Computed values

B1 In2 Sb3 in P-3m1 was studied in DFT (PBEsol), where its density of states within about 0.2 eV of the Fermi level equals 0.443 states/eV per atom.
Co1 Si1 in Pmmn was studied in DFT (PBE), where its density of states within about 0.2 eV of the Fermi level equals 0.604 states/eV per atom, its mean Fermi velocity equals 2.851 10⁵ m/s, its spin polarisation near the Fermi level equals 5.03 % and its largest spin moment on one atom equals 0.446 μB.
Within rev-vdW-DF2, Re1 S2 Se2 W1 in P-6m2 is found to have a density of states within about 0.2 eV of the Fermi level of 0.386 states/eV per atom.
C1 N2 Nb2 V1 in P-6m2 (same cell size and shape as TaNb2CN2) was studied in DFT-LDA, where its density of states within about 0.2 eV of the Fermi level equals 0.460 states/eV per atom.
RhCo3 in Cmmm (+1.5% shear strain between [001] and [010]) was studied in DFT (PBE), where its density of states within about 0.2 eV of the Fermi level equals 1.313 states/eV per atom, its spin polarisation near the Fermi level equals -50.54 %, its largest spin moment on one atom equals 1.798 μB, its energy relative to the unstrained cell equals 1.176 meV/atom and its shear stress equals 2.135 GPa.
Within PBEsol+SOC, Ge1 Ta1 in F-43m is found to have a density of states within about 0.2 eV of the Fermi level of 0.858 states/eV per atom and a mean Fermi velocity of 3.548 10⁵ m/s.
Hf5 Te4 in I4/m (same cell size and shape as Ti5Te4) was studied in LAK, where its density of states within about 0.2 eV of the Fermi level equals 0.442 states/eV per atom.
Within r2SCAN meta-GGA, L12 Pd3Fe is found to have a density of states within about 0.2 eV of the Fermi level of 0.562 states/eV per atom, a spin polarisation near the Fermi level of -47.43 %, a shear modulus (Hill average) of 69.90 GPa, a Young's modulus (Hill average) of 186.5 GPa, an elastic constant C11 of 245.5 GPa and an elastic constant C12 of 158.3 GPa. Measurements on Pd3Fe (Pm-3m) find a C11 of 206 GPa (L12 ordered (Cu3Au type), 80 K).